TaNb2WC4 (R3m, no. 160) (R3m order with 20% unlike pairs) was studied in HSE, where its electronic DOS in a window of about ±0.4 eV centered on the Fermi energy equals 0.301 states/eV per atom. Within GGA-PBEsol, Pd8Zn2Pb (C2/m) is found to have an electronic DOS in a window of about ±0.4 eV centered on the Fermi energy of 0.524 states/eV per atom. CaAg2CuF8 (I-4) (on the lattice of BaAg2CuF8) was studied in r²SCAN, where its electronic DOS in a window of about ±0.4 eV centered on the Fermi energy equals 0.347 states/eV per atom, its degree of spin polarisation around E_F equals 27.68 % and its max. atomic spin moment m_s equals 0.281 Bohr magnetons. Within GGA-PBEsol, Ag2CuAu9 (C2/m) (-0.75% biaxial strain in the (100) plane) is found to have an electronic DOS in a window of about ±0.4 eV centered on the Fermi energy of 0.276 states/eV per atom, a strain energy E_s of 1.271 meV atom⁻¹ and an avg. in-plane stress (+ = tension) of -1.568 GPa. Within r²SCAN, Pt2GaS3 (Cm) is found to have an electronic DOS in a window of about ±0.4 eV centered on the Fermi energy of 0.307 states/eV per atom. Within AM05, FePtO4 (Imm2, no. 44) is found to have an electronic DOS in a window of about ±0.4 eV centered on the Fermi energy of 0.509 states/eV per atom and a max. atomic spin moment m_s of 1.349 Bohr magnetons. Al6N3As2Sb (Cm) was studied in GGA-PBEsol, where its electronic DOS in a window of about ±0.4 eV centered on the Fermi energy equals 0.146 states/eV per atom. Within optB88-vdW, HfMo3W2N6 (P3m1) is found to have an electronic DOS in a window of about ±0.4 eV centered on the Fermi energy of 0.402 states/eV per atom. B2 CoSi (spins alternating (001) planes) was studied in HSE, where its electronic DOS in a window of about ±0.4 eV centered on the Fermi energy equals 0.159 states/eV per atom and its max. atomic spin moment m_s equals 0.778 Bohr magnetons. Cd3Hg3Se5Te (C2/m, no. 12) was studied in GGA-PBEsol, where its electronic DOS in a window of about ±0.4 eV centered on the Fermi energy equals 0.356 states/eV per atom. Ta3WTi2C6 (P-3m1) was studied in HSE, where its electronic DOS in a window of about ±0.4 eV centered on the Fermi energy equals 0.257 states/eV per atom. CuIn6Sb2 (P-62m) (P-62m order with 42% unlike pairs) was studied in BEEF-vdW, where its electronic DOS in a window of about ±0.4 eV centered on the Fermi energy equals 0.455 states/eV per atom. Within PBEsol+SOC, Fe2P (I4/mcm) is found to have an electronic DOS in a window of about ±0.4 eV centered on the Fermi energy of 0.743 states/eV per atom, a max. atomic spin moment m_s of 1.460 Bohr magnetons and a max. abs. orbital moment on a single atom of 0.025 Bohr magnetons. As measured, Fe2P (P-62m) has an ordered moment of 1.7 μB (single crystal, for Fe, 77 K, polarized neutron diffraction at liquid-nitrogen temperature). TiNbSnS6 (P-31c, no. 163) was studied in rev-vdW-DF2 (remark: doubtful: the average over energy may be far from the value at the Fermi level itself, and can even change the other way), where its electronic DOS in a window of about ±0.4 eV centered on the Fermi energy equals 0.276 states/eV per atom. Mn3NP (Cmcm) (spins alternating (100) planes) was studied in HSE, where its electronic DOS in a window of about ±0.4 eV centered on the Fermi energy equals 0.181 states/eV per atom, its max. atomic spin moment m_s equals 4.111 Bohr magnetons and its ΔE vs. FM start equals -350.9 meV per Mn atom. Zr3IrCoNiAl3 (P-62c, no. 190) was studied in r²SCAN, where its electronic DOS in a window of about ±0.4 eV centered on the Fermi energy equals 0.495 states/eV per atom and its energy relative to the P-6 ordering equals 4.785 meV atom⁻¹. BaTaO3 (P63/mmc, no. 194) was studied in r²SCAN, where its electronic DOS in a window of about ±0.4 eV centered on the Fermi energy equals 0.193 states/eV per atom. SnGePb10 (P3m1) was studied in r²SCAN, where its electronic DOS in a window of about ±0.4 eV centered on the Fermi energy equals 0.258 states/eV per atom. TiVO4 (I41md, no. 109) (+2% uniaxial strain along [100], other dimensions held) was studied in AM05, where its electronic DOS in a window of about ±0.4 eV centered on the Fermi energy equals 0.333 states/eV per atom, its degree of spin polarisation around E_F equals 81.53 % and its max. atomic spin moment m_s equals 1.040 Bohr magnetons. Within HSE, Mn4FeRu3Ni4Sn4 (P-43m) is found to have an electronic DOS in a window of about ±0.4 eV centered on the Fermi energy of 0.302 states/eV per atom, a degree of spin polarisation around E_F of 19.40 % and a max. atomic spin moment m_s of 4.095 Bohr magnetons. MnAl2Ge (Cmcm, no. 63) (spins alternating (100) planes) was studied in MS1, where its electronic DOS in a window of about ±0.4 eV centered on the Fermi energy equals 0.266 states/eV per atom, its max. atomic spin moment m_s equals 1.635 Bohr magnetons and its ΔE vs. FM start equals -48.03 meV per Mn atom. Sn2Se3Te (P-6m2) (on the lattice of Ti2Se3Te) was studied in SCAN+rVV10, where its electronic DOS in a window of about ±0.4 eV centered on the Fermi energy equals 0.437 states/eV per atom. CrPt5 (Pm, no. 6) (-1.2% uniaxial strain along [010]) was studied in MS-PBEl, where its electronic DOS in a window of about ±0.4 eV centered on the Fermi energy equals 1.148 states/eV per atom and its max. atomic spin moment m_s equals 2.826 Bohr magnetons. Within GGA-PBEsol, Mg3Y3Hg3TlIn2 (Imm2, no. 44) (+0.75% shear strain between [010] and [001]) is found to have an electronic DOS in a window of about ±0.4 eV centered on the Fermi energy of 0.328 states/eV per atom, a strain energy E_s of 0.101 meV atom⁻¹ and a shear stress τ of 0.195 GPa.